RuCoSi2, (001) film, about 9 Å thick, with Ni for the outermost Ru | PBE | theoretical energy band gap: 0.00 eV
SnCdSb₂ [R3m, no. 160], (112̄0) facet, 6.9 Å film | PBEsol | theoretical energy band gap: 0.00 eV
WTeS [C2/m, no. 12] | PBE+D3(BJ) | theoretical energy band gap: 0.71 eV
SiGe5N8 [Pm] | revPBE+D3(BJ) | theoretical energy band gap: 2.60 eV
Sn₃TiO₈ [R3̄, no. 148] | HSE06 | theoretical energy band gap: 3.58 eV
Ga₂PAs [C2/m, no. 12], (100) facet, 6.6 Å film | PBE | theoretical energy band gap: 1.53 eV; vs measured: bulk GaP0.5As0.5 (alloy, F-43m): band gap = 2.05 eV
LuAlO₃ (LuAP) [R3c, no. 161] | PBE+D4 | theoretical energy band gap: 5.14 eV
tetradymite-type Sb₂SeTe₂, ultrathin sheet, 1 layer | HSE03 | theoretical energy band gap: 0.89 eV; vs measured: bulk Sb2SeTe2 (R-3m): band gap = 0.34 eV (296 K, optical transmission)
GaInAl₂TeSe₃ [Cm, no. 8], ultrathin sheet, 2 layers | PBE+D3(BJ) | theoretical energy band gap: 1.50 eV
θ-CuAl₂ [I4/mcm, no. 140], (101) facet, 5.6 Å film | PBE | theoretical energy band gap: 0.00 eV; vs measured: bulk CuAl2 (CuAl2 type, I4/mcm): band gap = 0 eV (a metal, no gap)
Al₃Cu₂ [I4/mmm, no. 139] | LDA | theoretical energy band gap: 0.00 eV
Cu₂Pt [C2/m, no. 12] | PBEsol | theoretical energy band gap: 0.00 eV
V₂ZrO₆H₂ [P3̄m1, no. 164] | LAK | theoretical energy band gap: 3.06 eV
GeC (germanium carbide) [P6₃/mmc, no. 194], ultrathin sheet, 5 layers | rev-vdW-DF2 | theoretical energy band gap: 0.56 eV
Pb₂SSe [P3m1, no. 156] | HSE06@PBE | theoretical energy band gap: 1.53 eV; vs measured: PbS0.5Se0.5 (alloy, Fm-3m): band gap = 0.33 eV (300 K)
wurtzite zinc sulfide | HSE06@PBE | theoretical energy band gap: 3.38 eV; vs measured: band gap = 3.91 eV (2H, 2 K, gap at Gamma)
wurtzite AlP [P63mc], (11-20) surface, 5.8 Å film | r2SCAN+D3(BJ) | theoretical energy band gap: 1.59 eV; vs measured: bulk AlP (F-43m): band gap = 2.45 eV (300 K)
SnGeS₂Se₂ [Pm, no. 6], ultrathin sheet, 3 layers | revPBE+D3(BJ) (remark: doubtful: the gap is so narrow that the bands may be crossed or inverted) | theoretical energy band gap: 0.07 eV
Fe₂MgO₃, (001)-oriented slab, about 13 Å thick, with Ni for the outermost Fe | WC | theoretical energy band gap: 0.00 eV
TiZr₂C₃ [Immm, no. 71], (001) facet, 14.6 Å film | PBE | theoretical energy band gap: 0.00 eV
NbAlN₂Br₂ [Pm, no. 6] | HSE06 | theoretical energy band gap: 2.00 eV
MgHg2STe2 [P3m1], (11-20) surface, 8.9 Å film | HSE06 | theoretical energy band gap: 1.85 eV
VTiGe₂Si₂ [F222, no. 22], (110) facet, 4.1 Å film | r2SCAN | theoretical energy band gap: 0.00 eV
TaCuS₃ [Pnma, no. 62], (001) facet, 11.7 Å film | HSE06 | theoretical energy band gap: 1.21 eV; vs measured: bulk TaCuS3 (Pnma): band gap = 1.24 eV (photoluminescence)
B1 yttrium bismuthide, (001) facet, 9.5 Å film | revPBE | theoretical energy band gap: 0.00 eV; vs measured: bulk YBi (Fm-3m): band gap = 0 eV (metallic, no gap)
Sc2AlN3 [I4/mmm] | revTPSS | theoretical energy band gap: 0.25 eV
AsPS₃ [P2₁/c, no. 14], ultrathin sheet, 4 layers | PBE+D3(BJ) | theoretical energy band gap: 1.69 eV
Hg₄Zn₄S₄Te₃Se [P3m1, no. 156] | LDA | theoretical energy band gap: 0.00 eV
2H-WSSe [P6₃mc, no. 186], ultrathin sheet, 1 layer | PBE+D3(BJ) | theoretical energy band gap: 1.79 eV; vs measured: WSSe (P3m1): optical gap = 1.89 eV (film, 1 layer, 4 K, reflectance contrast and photoluminescence)
Al₃Cu₄ [C2/m, no. 12], (100) facet, 4.2 Å film | PW91 | theoretical energy band gap: 0.00 eV; vs measured: bulk Al3Cu4 (monoclinic): band gap = 0 eV (metallic, no gap)
Ta₂O₅ (tantalum pentoxide) [Pmmn, no. 59] | HSE06@PBE | theoretical energy band gap: 4.05 eV; vs measured: Ta2O5 (phase not stated): band gap = 4.0 eV (approximate)
SnSi₂ [I4̄m2, no. 119], (100) facet, 6.2 Å film, hydrogen-capped | PBE | theoretical energy band gap: 0.98 eV